DFT results

According to PBEsol+U, Ba3Ti2SnO9 in P-3m1 has a theoretical maximum gap around the Fermi energy of 2.687 eV and a theoretical occupied-unoccupied gap of 2.687 eV.

According to HSE, a Ba atom occupying an Y lattice site (site 2 of 2) in hexagonal yttrium indate in P63cm, #185 (1 in 6) has a theoretical maximum gap around the Fermi energy of 3.233 eV, a theoretical occupied-unoccupied gap of 0.000 eV, a total magnetic moment per cell of 1 Bohr magnetons and a largest local magnetic moment (spin contribution) of 0.100 Bohr magnetons. As measured, undoped YInO3 (P63cm) has a band gap of 3.8 eV (powder, diffuse reflectance edge).

According to RS-DDH, Y3TaO7 in Cmcm, #63 has a theoretical maximum gap around the Fermi energy of 5.809 eV and a theoretical occupied-unoccupied gap of 5.809 eV.

At the GGA-PBEsol level, a neutral N interstitial in HfGe2Si3N8 in R-3m (28-atom cell) (remark: doubtful) shows a theoretical maximum gap around the Fermi energy of 0.657 eV.